Computed values

Hf3Au4Al2 in C2/m
functional: DFT-r2SCAN
volume: 18 Å³/atom

orthorhombic Ca2Pd5Ga5 in Pmmm
functional: DFT-r2SCAN
unscreened plasma energy of free electrons: 4.81 eV
least unscreened plasma energy over polarisations: 4.21 eV
lowest plasmon: 12.56 eV
plasmonic quality −ε1/ε2 at 633 nm: 0.91
sunlight absorbed by an opaque piece: 31 %
daylight through a 10 nm film: 42 %

monoclinic Ni4IrPt3 in C2/m
functional: DFT-r2SCAN
formation energy: -0.1 eV/atom

rhombohedral Ba2La2CoW2O12 in R-3m
functional: r2SCAN+U
electrons per atom (filled shells, Co 3d): 7.1
band centre from the valence band top (filled shells, Co 3d): -2.58 eV
electrons per atom (filled shells, W 5d): 3.0
band centre from the valence band top (filled shells, W 5d): -5.32 eV
electrons per atom (filled shells, O 2p): 5.0
band centre from the valence band top (filled shells, O 2p): -3.33 eV

monoclinic Rb3Sr2PaO6 in C2/m
functional: DFT-r2SCAN
electron mass (at 9° from [101]): 10 m_e
electron mass (along b): 11 m_e
electron mass (at 4° from [10−1]): 20 m_e

B2 IrAl in Pm-3m
functional: DFT-r2SCAN
electrons per atom (filled shells, Ir 5d): 8.2
band centre from the Fermi level (filled shells, Ir 5d): -4.29 eV
electrons per atom (filled shells, Al 3p): 2.1
band centre from the Fermi level (filled shells, Al 3p): -5.85 eV

monoclinic MgPd4Zn in C2/m
functional: DFT-r2SCAN
resistivity times mean free path along worst axis: 12.4 ×10⁻¹⁶ Ω m²

orthorhombic Hf2AuC in Cmcm
functional: DFT-r2SCAN
reflectance (450 nm): 43 %
reflectance (550 nm): 49 %
reflectance (633 nm): 45 %
reflectance (650 nm): 45 %

orthorhombic vanadium(IV) oxide (VO2) in Pca21
functional: r2SCAN+U
gap slope with pressure: -10.0 meV/GPa
calculated gap slope with log volume: 2.34 eV
calculated least direct gap slope with log volume: 2.52 eV
log moment slope with log volume: 0.56
hydrostatic bulk modulus: 234 GPa
experiment: VO2 (monoclinic M1, P21/c): bulk modulus = 194 GPa (single crystal, 300 K, single-crystal XRD equation of state)

monoclinic La2WO6 in C2/c
functional: DFT-r2SCAN
hole mass (along c): 1.2 m_e
hole mass (normal to the bc plane): 49 m_e

KNdTe4 in P4/nbm
functional: r2SCAN+rVV10
shear modulus: 19.1 GPa
Young's modulus: 47.2 GPa
Poisson ratio: 0.24
density: 5.54 g/cm³
hydrostatic bulk modulus: 27.3 GPa
universal anisotropy index: 1.3

monoclinic Na2TaCl6 in P21/c
functional: r2SCAN+rVV10
other spins edge below the valence band top: 3.12 eV
other spins edge above the conduction band bottom: 0.39 eV

ZrPt2Zn2 in I4/mmm
functional: DFT-r2SCAN
nearest neighbours (Zn–Zn): 2.53 Å
nearest neighbours (Pt–Zn): 2.63 Å
nearest neighbours (Zr–Pt): 2.86 Å

monoclinic BaNi(SeO3)2 in C2/c
functional: r2SCAN+U
effective density of valence states at 300 K: 8.7e+19 per cm³
distance to the next valence band of its spin: 0.00 eV
distance to the valence top of the other spin: 0.37 eV

Y4PtPS2 in P2/m
functional: DFT-r2SCAN
wavelength (dip in reflectance): 640 nm
reflectance (dip in reflectance): 19 %

Ca2B6O11 in P21/c
functional: DFT-r2SCAN
elastic constant (C11): 214 GPa
elastic constant (C12): 52.5 GPa
elastic constant (C13): 74.3 GPa
elastic constant (C22): 230 GPa
elastic constant (C23): 41.0 GPa
elastic constant (C33): 179 GPa